| crystal | space group | system | method | remark | result | measured |
|---|---|---|---|---|---|---|
| trigonal Hf3C2N | P-3m1 | - | PBEsol | - | atomic volume 12.0 Å³/atom | - |
| triclinic ordered CaAl2Se1.5S2.5 | P1 | - | TPSS | doubtful: it includes the strain energy of another functional's geometry | E_mix (ref. CaAl2Se4 and CaAl2S4, both Cccm) 9.027 meV per atom | - |
| tetragonal NiGe (nickel monogermanide) | P4/nmm | - | OFR2 | - | atomic volume 12.9 Å³/atom | NiGe (Pnma): volume = 13.40 Å³/atom (diffraction) |
| rhombohedral CdGaSbTe | R3m | - | PBEsol | - | bulk modulus K 46 GPa | - |
| cubic Ti3Cu | Pm-3n | - | EAM (force field) | - | polycrystalline shear modulus in the Voigt-Reuss-Hill approximation 26.42 GPa; Young's modulus E in the Hill approximation 72.61 GPa; c11 210.5 GPa; c12 38.65 GPa; c44 8.55 GPa; isotropic Poisson ratio (VRH) 0.374 | - |
| monoclinic MnFeIr6Al4 | C2/m | - | r2SCAN | - | atomic volume 13.6 Å³/atom | - |
| trigonal GaAlNAs | P3m1 | - | r2SCAN | - | atomic volume 16.5 Å³/atom | - |
| monoclinic Ca2V2O7 (calcium pyrovanadate) | C2/m | - | PBEsol | - | polycrystalline shear modulus in the Voigt-Reuss-Hill approximation 30.38 GPa; Young's modulus E in the Hill approximation 80.60 GPa; isotropic Poisson ratio (VRH) 0.326; longitudinal acoustic velocity (polycrystalline average) 6.215 km s⁻¹; polycrystalline transverse sound velocity 3.156 km s⁻¹ | - |
| tetragonal Ni5Cu | P4/mmm | - | BEEF-vdW | - | magnetic moment 0.46 μB per atom | - |
| tetragonal Fe2CoGe | P4/mmm | under biaxial strain of +0.5% in the (100) plane | r2SCAN | - | lowest optical phonon frequency at Γ (imaginary shown as negative) 159.8 cm⁻¹ | - |
| tetragonal LaGe2NbO8 | I-4 | - | CAM-B3LYP | - | calculated band gap 7.40 eV | - |
| tetragonal Zr2Ga | I4/mcm | - | TM | - | formation energy per atom -0.56 eV atom⁻¹ | formation enthalpy = -160 kJ/mol, or -0.553 eV per atom (give or take 0.022, by direct synthesis calorimetry) |
| Hf5TiS6 | P-62m | +1% biaxial strain in the (0001) plane | PET-OMAD-S (machine-learned potential) | - | lowest optical phonon frequency at Γ (imaginary shown as negative) 118.0 cm⁻¹ | - |
| In2GaAlP3Sb | Cm | +2% biaxial strain in the (001) plane | PBEsol | - | E_strain 5.584 meV per atom; avg. in-plane stress (+ = tension) 1.772 GPa | - |
| tetragonal MnAlSn | I4mm | - | PBEsol | doubtful: the gap is so narrow that the bands may be inverted | CBM effective mass 0.93 mₑ | - |
| tetragonal ScZrCoZn | P4mm | - | HISS | - | calculated band gap 0.00 eV | - |
| tetragonal ordered InP0.4As0.4Sb0.2 | I-4m2 | - | SOGGA | - | formation energy per atom -0.10 eV atom⁻¹ | - |
| triclinic Cs2Zn3Zr2S8 | P-1 | - | PBEsol | without LO-TO splitting | highest-frequency Γ mode without LO–TO splitting 373 cm⁻¹ | - |
| cubic ordered Si0.625Ge0.375 | P-43m | - | HSE06 | doubtful: it includes the strain energy of another functional's geometry | formation energy per atom 0.01 eV atom⁻¹ | - |
| fergusonite lutetium orthotantalate | C2/c | under biaxial strain of -1.6% in the (001) plane | r2SCAN | - | distance from oxygen to the furthest atom in its first coordination sphere 1.955 angstrom; perpendicular strain ε⊥ along the (001) normal 1.435 % | - |
| orthorhombic ordered KAuSe0.5S1.5 | Amm2 | - | SevenNet-0 (machine-learned potential) | - | polycrystalline transverse sound velocity 1.156 km s⁻¹; ΘD (elastic) 129.0 K | - |
| trigonal Mg5ZnTe6 | P-31m | +2% uniaxial strain parallel to [0001] | PBEsol+D3(BJ) | - | E_strain 2.773 meV per atom; uniaxial stress (tension positive) 1.563 GPa | - |
| cubic GeSb (germanium antimonide) | Fm-3m | with the lattice vectors of AuSb | HSE06 | doubtful | avg. Fermi velocity vF 15.37 10⁵ m/s | - |
| trigonal Al3As2Sb | P3m1 | under biaxial strain of +1% in the (0001) plane | r2SCAN | - | a-axis lattice constant 4.173 angstrom; length of lattice vector c 10.10 angstrom; mass density 3.844 g/cm³; ⟨dNN⟩ 2.498 angstrom; shortest Sb nearest-neighbour distance 2.609 angstrom; distance from antimony to the furthest atom in its first coordination sphere 2.664 angstrom | - |
| Y3Pt2Ga | P4/mmm | - | PBEsol | - | calculated band gap 0.00 eV | - |
| tetragonal LaZr2Zn | P4/mmm | - | MS-PBEl | - | atomic volume 23.0 Å³/atom | - |
| monoclinic Rb2LaBiSe4 | P2/m | - | LDA | - | calculated band gap 1.65 eV | - |
| trigonal Ge2Bi2S5 | P-3m1 | - | LDA | - | harmonic mean of the directional hole effective masses 0.364 mₑ; polycrystalline shear modulus in the Voigt-Reuss-Hill approximation 35.88 GPa; Young's modulus E in the Hill approximation 87.19 GPa; c11 117.5 GPa; c12 28.01 GPa | - |
| tetragonal LaPtSi | I41md | under biaxial strain of -1% in the (001) plane | vdW-DF-cx | - | atomic volume 21.7 Å³/atom | - |
| tetragonal SrNiSi | P4/nmm | under biaxial strain of +0.5% in the (001) plane | HSE06 | - | atomic volume 23.7 Å³/atom | - |
| tetragonal ordered TaVW0.5Mo0.5 | P4mm | - | PBEsol | without LO-TO splitting | highest-frequency Γ mode without LO–TO splitting 288 cm⁻¹ | - |
| monoclinic Ca2Bi2AlBO8 | Cm | - | r2SCAN | - | average distance between B and its 3 nearest neighbours 1.386 angstrom; average distance between Al and its 3 nearest neighbours 1.718 angstrom | - |